Simulation summary

compound & space group & case & functional & remark & result & lab value \\
\hline
BaRh$_{2}$Zn & #166 & compare: structure & PBE & - & V$_{atom}$ (PBE) 19.60 Å³ per atom; energy of formation calculated with the PBE functional -0.279 eV atom⁻¹ & - \\
thallium(I) orthovanadate (Tl$_{3}$VO$_{4}$) & #44 & - & HSE06 & - & theoretical VBM–CBM gap 3.4 eV & - \\
Li$_{14}$N$_{5}$ & #47 & - & a learned potential, on a structure that the potential relaxed and DFT didn't & - & V$_{MLIP}$ (MLIP-relaxed geometry, not DFT-relaxed) 11.06 Å³ per atom; MLIP formation energy (MLIP-relaxed structure, no DFT relaxation) -0.353 eV atom⁻¹; MLIP energy above competing phases (MLIP-relaxed structure, no DFT relaxation) 88 meV/atom & - \\
nickel orthotellurate (Ni$_{3}$TeO$_{6}$) & #146 & - & r2SCAN & - & V/N 10 Å³ per atom & volume = 10.34 Å³/atom (diffraction) \\
CrAs & F-43m & - & r2SCAN & - & total magnetic moment per atom 1.5 μB per atom & CrAs (zincblende, F-43m): saturation moment per atom = 1.5 μB (film, 300 K, epitaxial on GaAs(001), field in plane, SQUID magnetometry) \\
Nb(BO3)(TeO3) & P3 & - & HSE06 & - & V/N 13 Å³ per atom & - \\
TlLaSe$_{2}$ & #227 & - & DD-r2SCANH with spin-orbit coupling & - & minimum direct energy gap less the fundamental gap with the dielectric-dependent hybrid DD-r²SCANH 0.45 eV & - \\
AgIrF$_{6}$ & #2 & - & r2SCAN & - & crystal density 5.94 g/cc; E$_{coh}$ per atom 3.52 eV atom⁻¹; DOS at E$_{F}$ 0.232 per eV per atom & - \\
TiFeSi & #189 & no spin & r2SCAN & - & crystal density 5.72 g/cc; E$_{coh}$ per atom 5.22 eV atom⁻¹; DOS at E$_{F}$ 0.669 per eV per atom & TiFeSi (ordered Fe2P-type superstructure, orthorhombic, Ima2): density = 5.51 g/cm³ (X-ray density) \\
NaCu$_{2}$InI$_{6}$ & #5 & - & HSE06 & - & theoretical VBM–CBM gap 1.9 eV & - \\
Sc$_{3}$TcPt$_{2}$Sb$_{3}$ & #44 & - & r2SCAN+rVV10 & - & E$_{f}$ -0.9 eV atom⁻¹ & - \\
α-germanium telluride & - & - & LDA & - & total magnetic moment per atom 0.0 μB per atom & - \\
BaAl2Se2S2 & Fddd & - & HSE06 & - & total magnetic moment per atom 0.0 μB per atom & - \\
lithium nitride (Li$_{3}$N) & #165 & - & r2SCAN & - & V/N 8 Å³ per atom & Li3N (P6/mmm): volume = 11.36 Å³/atom (diffraction) \\
SnGeS$_{2}$ & #26 & - & GW (G0W0 from r2SCAN) & - & theoretical VBM–CBM gap 1.5 eV & - \\
CsKAs2O6 & C2 & - & DD-r2SCANH with spin-orbit coupling & - & theoretical VBM–CBM gap 8.1 eV & - \\
PuCoC2 & Amm2 & - & r2SCAN & - & total magnetic moment per atom 0.0 μB per atom & - \\
CuRuO$_{3}$ & #5 & - & r2SCAN & - & E$_{f}$ -0.9 eV atom⁻¹ & - \\
tungsten diselenide (WSe$_{2}$) & #157 & - & PBE & - & V/N 25 Å³ per atom & WSe2 (P63/mmc): volume = 20.26 Å³/atom (diffraction) \\
C14 YMg$_{2}$ & #194 & - & PBE & - & E$_{f}$ -0.1 eV atom⁻¹ & formation enthalpy = -42.61 kJ/mol, or -0.1472 eV/atom (calorimetry) \\
K$_5$RbS$_3$ & #119 & - & r2SCAN+rVV10 & - & crystal density 2.04 g/cc; E$_{compound}$ − E$_{competing}$ phases 12 meV/atom; E$_{coh}$ per atom 2.89 eV atom⁻¹ & - \\
Ir$_{4}$Si$_{5}$ & #11 & - & r2SCAN & - & V/N 14 Å³ per atom & - \\
Rb3CuO2 & P42/mnm & - & HSE06 & - & theoretical smallest direct gap 3.05 eV & - \\
rhombohedral Sb & R-3m & - & PBE & - & E$_{f}$ 0.0 eV atom⁻¹ & Sb (amorphous, IV explosive): formation enthalpy = 2.54 kcal/mol (298 K) \\
LaRe$_{2}$P$_{2}$ & #139 & - & PBE & - & crystal density 10.54 g/cc; E$_{compound}$ − E$_{competing}$ phases 169 meV/atom; E$_{coh}$ per atom 6.02 eV atom⁻¹; DOS at E$_{F}$ 0.62 per eV per atom & - \\
KPb$_{2}$Ta$_{3}$O$_{10}$ & #1 & - & r2SCAN & - & total magnetic moment per atom 0.0 μB per atom & - \\
barium pyrosulfate (BaS$_{2}$O$_{7}$) & #44 & - & HSE06 & - & V/N 18 Å³ per atom & - \\
TlPrTe$_{2}$ & #166 & - & HSE06 & 4f levels left out & theoretical smallest direct gap 1.82 eV & - \\
calcium pentafluoroaluminate (CaAlF$_{5}$) & #62 & - & r2SCAN & - & total magnetic moment per atom 0.0 μB per atom & - \\
CsLiCdS$_{2}$ & #119 & - & HSE06 & - & theoretical VBM–CBM gap 3.2 eV & - \\
LiAu2As & C2 & - & r2SCAN & - & theoretical VBM–CBM gap 0.5 eV & - \\
Sr$_{4}$FeO$_{5}$ & #5 & - & r2SCAN+rVV10 & - & crystal density 5.14 g/cc; E$_{compound}$ − E$_{competing}$ phases 165 meV/atom; E$_{coh}$ per atom 5.30 eV atom⁻¹ & - \\